{"compound": "Ni₂Zn₂SbAs", "space_group": "P4mm, No. 99", "method": "GGA-PBE", "density of states within about 0.2 eV of the Fermi level [states/eV per atom]": 0.409}
{"compound": "MoCoAl", "space_group": "P31m, No. 157", "method": "GGA-PBE", "density of states within about 0.2 eV of the Fermi level [states/eV per atom]": 0.857}
{"compound": "TiYO₃", "space_group": "P3m1, No. 156", "system": "external pressure of 5 GPa", "lab value": "TiYO3 (Pnma): ordered moment 0.753 μB (for Ti, the component along the 7.6 Å axis, at 2 K, by neutron diffraction, on a powder)", "method": "GGA-PBE", "density of states within about 0.2 eV of the Fermi level [states/eV per atom]": 0.388, "spin polarisation near the Fermi level [%]": 94.30, "largest spin moment on one atom [μB]": 0.873}
{"compound": "TiVGeSi₃", "space_group": "C2, No. 5", "system": "-3.6% [100] uniaxial strain", "method": "LDA", "density of states within about 0.2 eV of the Fermi level [states/eV per atom]": 0.386}